DFT results

Crystal & Space group & Method & Result & expt. \\
\hline
GeSi$_{3}$Te$_{6}$ & #166 & DFT (PBE) & magnetic moment 0.0 μB per atom & - \\
ZrPtCuIn & #216 & r2SCAN meta-GGA & magnetic moment 0.0 μB per atom & - \\
Ca2ScCAs & Pnma & r²SCAN+rVV10 & average volume per atom 21 Å³/atom & - \\
antiperovskite Ca3PbO & Pm-3m & DFT (PBE) & average volume per atom 23 Å³/atom & volume = 22.77 Å³/atom (diffraction) \\
B1 KH & - & DFT (PBE) & ρ 1.44 g/cm^3; E$_{hull}$ (compound itself excluded from the hull) -201 meV/atom; E$_{coh}$ per atom 1.77 eV atom⁻¹ & density = 1.43 g/cm³ (rock salt, X-ray density), cohesive energy = 88 kcal/mol, or 1.91 eV per atom \\
Rb$_{2}$Li$_{2}$SnO$_{4}$ & #2 & HSE06 hybrid DFT & calculated band gap 4.2 eV & - \\
TlCl & #129 & r²SCAN+rVV10 & average volume per atom 31 Å³/atom & TlCl (Pm-3m): volume = 29.68 Å³/atom (diffraction) \\
RaCl$_{2}$ & #164 & DFT (PBE) & average volume per atom 46 Å³/atom & - \\
TiNi3 & R-3m & DFT (PBE) & ρ 7.90 g/cm^3; E$_{hull}$ (compound itself excluded from the hull) 2 meV/atom; E$_{coh}$ per atom 5.38 eV atom⁻¹; total density of states (TDOS) at E$_{F}$ 0.25 per eV per atom & - \\
EuBO$_{3}$ & #167 & the Hubbard-I limit (on PBEsol, with multiplets scaled to measurement) & energy to transfer an electron from the filled bands into the 4f shell 3.05 eV; valency of the lanthanide ion within Hubbard-I 3 & - \\
KHgBi & #62 & r²SCAN+rVV10 & calculated band gap 0.0 eV & - \\
Fe2O(AsO4) & C2/c & HSE06 hybrid DFT & magnetic moment 0.0 μB per atom & - \\